Calculated properties

vacancy-ordered double perovskite Cs2PtCl6 (Fm-3m), at 2 GPa by PBEsol → theoretical minimum direct energy gap 1.703 eV [lab value: Cs2PtCl6 (Fm-3m) at ambient pressure: optical gap 2.16 eV (powder)]
tetragonal Mg2SnSiN4 (I-42m), under uniaxial strain of -1.5% in the [100] direction by HSE06 → theoretical Eg 2.7 eV
monoclinic FeIr3Rh (Cm) by PET-OMat-S (machine-learned potential) (remark: not the ground state) → mean atomic volume 14 Å³/atom
ZnCdSn2P2As2 (C2) by PBEsol → shear sound speed (polycrystalline) 2.430 km s⁻¹, Debye temperature ΘD from the average sound velocity 276.1 K